DFT results

Task: estimate the RPBE result for YLF (YLF).
Answer: longitudinal speed of sound 5.47 km/s, transverse speed of sound 2.89 km/s and Debye temperature 408 K

Q: What does rVV10 give for chalcopyrite silver gallium sulfide in I-42d?
A: The longitudinal speed of sound is 4.40 km/s, the transverse speed of sound is 2.01 km/s and the Debye temperature is 238 K.
Experimentally, it has a Debye temperature of 255 K (single crystal).

Task: estimate the r²SCAN result for CsH2PO4 in P21/m.
Answer: longitudinal speed of sound 3.41 km/s, transverse speed of sound 1.80 km/s and Debye temperature 234 K

Task: estimate the r²SCAN result for cubic yttrium oxide in Ia-3.
Answer: longitudinal speed of sound 6.87 km/s, transverse speed of sound 3.63 km/s and Debye temperature 490 K
Experiment gives it a longitudinal speed of sound of 6.88 km/s (at room temperature, by a pulse-echo method, on a polycrystal), a transverse speed of sound of 3.712 km/s (polycrystal, 99.7% dense, ultrasonic) and a Debye temperature of 460 K (bixbyite).

Task: estimate the LDA result for A15 Ti₃Ir in Pm-3n.
Answer: longitudinal speed of sound 4.69 km/s, transverse speed of sound 1.12 km/s and Debye temperature 153 K
As measured, Ti3Ir (Pm-3n) has a Debye temperature of 238 K (calorimetric, specific heat).

Q: What does LAK give for Er₃Al₅O₁₂ garnet?
A: The longitudinal speed of sound is 7.39 km/s, the transverse speed of sound is 4.28 km/s and the Debye temperature is 640 K.
Experiment gives it a Debye temperature of 630 K.

Q: What does BLYP give for chalcopyrite copper indium diselenide?
A: The longitudinal speed of sound is 3.73 km/s, the transverse speed of sound is 2.02 km/s and the Debye temperature is 221 K.
In experiments on it, the longitudinal speed of sound is 4.143 km/s (polycrystal, 295 K, ultrasonic pulse-echo), the transverse speed of sound is 2.1 km/s (diamond-like, literature experiment) and the Debye temperature is 222 K (calorimetric, low-temperature heat capacity).

Task: estimate the vdW-DF3-opt2 result for K₃Mo₁₀O₃₀ in C2/m.
Answer: longitudinal speed of sound 4.91 km/s, transverse speed of sound 2.93 km/s and Debye temperature 367 K
In experiments on K0.30MoO3 (alloy, C2/m), the Debye temperature is 320 K (calorimetric, low-temperature specific heat).

Q: What does rev-vdW-DF2 give for gallium arsenide?
A: The longitudinal speed of sound is 4.79 km/s, the transverse speed of sound is 2.82 km/s and the Debye temperature is 324 K.
When it is measured, the longitudinal speed of sound is 5.2 km/s (cubic), the transverse speed of sound is 3.35 km/s (300 K) and the Debye temperature is 348 K (zinc blende, from elastic constants).

Task: estimate the GGA-PBE result for YCo3B2 in P6/mmm.
Answer: longitudinal speed of sound 7.16 km/s, transverse speed of sound 4.13 km/s and Debye temperature 615 K
In experiments on it, the Debye temperature is 573 K (calorimetric, specific heat).

Task: estimate the MS2 result for fcc lead.
Answer: longitudinal speed of sound 2.41 km/s, transverse speed of sound 1.06 km/s and Debye temperature 113 K
As measured, Pb (Fm-3m) has a longitudinal speed of sound of 2050 m/s, a transverse speed of sound of 700 m/s (rolled) and a Debye temperature of 88 K (approximate value).

Q: What does rev-vdW-DF2 give for Mn₃Sn in P6₃/mmc?
A: The longitudinal speed of sound is 4.81 km/s, the transverse speed of sound is 2.53 km/s and the Debye temperature is 345 K.

Q: What does GGA-PBE give for vanadium in Im-3m?
A: The longitudinal speed of sound is 6.06 km/s, the transverse speed of sound is 2.37 km/s and the Debye temperature is 330 K.
Experimentally, it has a longitudinal speed of sound of 6000 m/s (bcc), a transverse speed of sound of 2774 m/s (293 K) and a Debye temperature of 390 K.

Task: estimate the revTPSS result for rock-salt zirconium carbide in Fm-3m.
Answer: longitudinal speed of sound 8.29 km/s, transverse speed of sound 5.06 km/s and Debye temperature 707 K
As measured, it has a longitudinal speed of sound of 8.24 km/s (298 K) and a Debye temperature of 699 K (experimental value quoted from Chang).

Q: What does r2SCAN+D4 give for LaCoGe₃ in I4mm?
A: The longitudinal speed of sound is 5.00 km/s, the transverse speed of sound is 2.86 km/s and the Debye temperature is 358 K.

Task: estimate the optB88-vdW result for antifluorite magnesium germanide.
Answer: longitudinal speed of sound 5.98 km/s, transverse speed of sound 3.79 km/s and Debye temperature 445 K
Experiment gives Mg2Ge (Fm-3m) a Debye temperature of 488 K (calorimetric, specific heat).

Task: estimate the r2SCAN+D3 result for Ba₆Ge₂₅ clathrate.
Answer: longitudinal speed of sound 3.83 km/s, transverse speed of sound 2.19 km/s and Debye temperature 248 K
Experimentally, it has a Debye temperature of 310 K (type-IX clathrate, calorimetric, heat capacity).

Task: estimate the rev-vdW-DF2 result for chalcopyrite cadmium tin arsenide.
Answer: longitudinal speed of sound 3.81 km/s, transverse speed of sound 2.02 km/s and Debye temperature 218 K
Experiment gives it a transverse speed of sound of 2.06 km/s and a Debye temperature of 223 K (from elastic constants).

Q: What does AM05 give for B2 TmCd?
A: The longitudinal speed of sound is 3.34 km/s, the transverse speed of sound is 1.78 km/s and the Debye temperature is 200 K.

Task: estimate the vdW-DF-cx result for rock-salt sodium bromide.
Answer: longitudinal speed of sound 3.42 km/s, transverse speed of sound 1.99 km/s and Debye temperature 217 K
In the lab, it shows a longitudinal speed of sound of 3.33 km/s (NaCl structure, polycrystal, derived from elastic constants and density, VRH average), a transverse speed of sound of 1.885 km/s (298 K) and a Debye temperature of 225 K (cubic, single crystal).

Q: What does vdW-DF3-opt2 give for Ce3Pd3Bi4 in I-43d?
A: The longitudinal speed of sound is 3.53 km/s, the transverse speed of sound is 1.85 km/s and the Debye temperature is 211 K.

Task: estimate the AM05 result for lutetium nickel borocarbide in I4/mmm.
Answer: longitudinal speed of sound 5.96 km/s, transverse speed of sound 3.00 km/s and Debye temperature 454 K
Measurements on LuNi2B2C (I4/mmm) find a Debye temperature of 360 K (calorimetric, specific heat).

Q: What does LAK give for NaCl-type potassium iodide?
A: The longitudinal speed of sound is 2.80 km/s, the transverse speed of sound is 1.53 km/s and the Debye temperature is 136 K.
Experimentally, KI (Fm-3m) has a longitudinal speed of sound of 2.54 km/s (rock salt, single crystal, 298 K, Hill average of single-crystal constants, ultrasonic pulse), a transverse speed of sound of 1.371 km/s (NaCl structure, polycrystal, derived from elastic constants and density, VRH average) and a Debye temperature of 131 K (NaCl structure, 298 K, from elastic constants).

Q: What does vdW-DF-cx give for GdAgGe in P-62m?
A: The longitudinal speed of sound is 4.18 km/s, the transverse speed of sound is 2.39 km/s and the Debye temperature is 288 K.